Calculations on NaCrW2O8 in P2/c with r2SCAN+U yield an elastic constant (C44) of 80.5 GPa, an elastic constant (C55) of 52.4 GPa, an elastic constant (C66) of 39.3 GPa, an elastic constant (C15) of -2.4 GPa, an elastic constant (C25) of -18.0 GPa and an elastic constant (C35) of 20.1 GPa.

Calculations on WP2O7 in P21 with r2SCAN+U yield an elastic constant (C44) of 77.8 GPa, an elastic constant (C55) of 25.6 GPa, an elastic constant (C66) of 70.1 GPa, an elastic constant (C15) of -14.9 GPa, an elastic constant (C25) of -33.6 GPa and an elastic constant (C35) of -18.3 GPa.

With DFT-r2SCAN, we obtain for TiAuZn in P63/mmc an elastic constant (C11) of 262 GPa, an elastic constant (C12) of 114 GPa, an elastic constant (C13) of 86.8 GPa, an elastic constant (C33) of 153 GPa and an elastic constant (C44) of 32.0 GPa.

With r2SCAN+rVV10, we obtain for La2InBi in Cmcm an elastic constant (C44) of 16.9 GPa, an elastic constant (C55) of 55.4 GPa and an elastic constant (C66) of 18.1 GPa.

With DFT-r2SCAN, we obtain for BaRuO4F in P-1 an elastic constant (C44) of 3.6 GPa, an elastic constant (C55) of 19.2 GPa, an elastic constant (C66) of 11.6 GPa, an elastic constant (C14) of 2.8 GPa, an elastic constant (C15) of -2.0 GPa and an elastic constant (C16) of 2.9 GPa.

Calculations on Mn5FeCo4 in P4/mmm with DFT-r2SCAN yield an elastic constant (C11) of 270 GPa, an elastic constant (C12) of 125 GPa, an elastic constant (C13) of 120 GPa, an elastic constant (C33) of 258 GPa, an elastic constant (C44) of 115 GPa and an elastic constant (C66) of 127 GPa.

With DFT-r2SCAN, we obtain for CsCl-type TiCo an elastic constant (C11) of 277 GPa, an elastic constant (C12) of 102 GPa and an elastic constant (C44) of 91.5 GPa. In experiments on it, the C11 is 203 GPa (rectangular parallelepiped resonance), the C12 is 129 GPa (rectangular parallelepiped resonance) and the C44 is 68 GPa (rectangular parallelepiped resonance).

Calculations on CaMg14NiO16 in Pmmm with r2SCAN+U yield an elastic constant (C11) of 300 GPa, an elastic constant (C12) of 92.3 GPa, an elastic constant (C13) of 90.9 GPa, an elastic constant (C22) of 307 GPa, an elastic constant (C23) of 95.5 GPa and an elastic constant (C33) of 307 GPa.

With DFT-r2SCAN, we obtain for Ta2Nb3Ru in Cmmm an elastic constant (C11) of 317 GPa, an elastic constant (C12) of 176 GPa, an elastic constant (C13) of 146 GPa, an elastic constant (C22) of 310 GPa, an elastic constant (C23) of 153 GPa and an elastic constant (C33) of 318 GPa.

Calculations on AgCu4(AsO4)3 in C2/c with DFT-r2SCAN yield an elastic constant (C46) of 8.1 GPa.

Calculations on Ru2CrSn in Fm-3m with DFT-r2SCAN yield an elastic constant (C11) of 360 GPa, an elastic constant (C12) of 150 GPa and an elastic constant (C44) of 147 GPa.

Calculations on C24H22O4 in P-1 with r2SCAN+rVV10 yield an elastic constant (C24) of 15.9 GPa, an elastic constant (C25) of 6.1 GPa, an elastic constant (C26) of 4.6 GPa, an elastic constant (C34) of 5.3 GPa, an elastic constant (C35) of 1.8 GPa and an elastic constant (C36) of 2.9 GPa.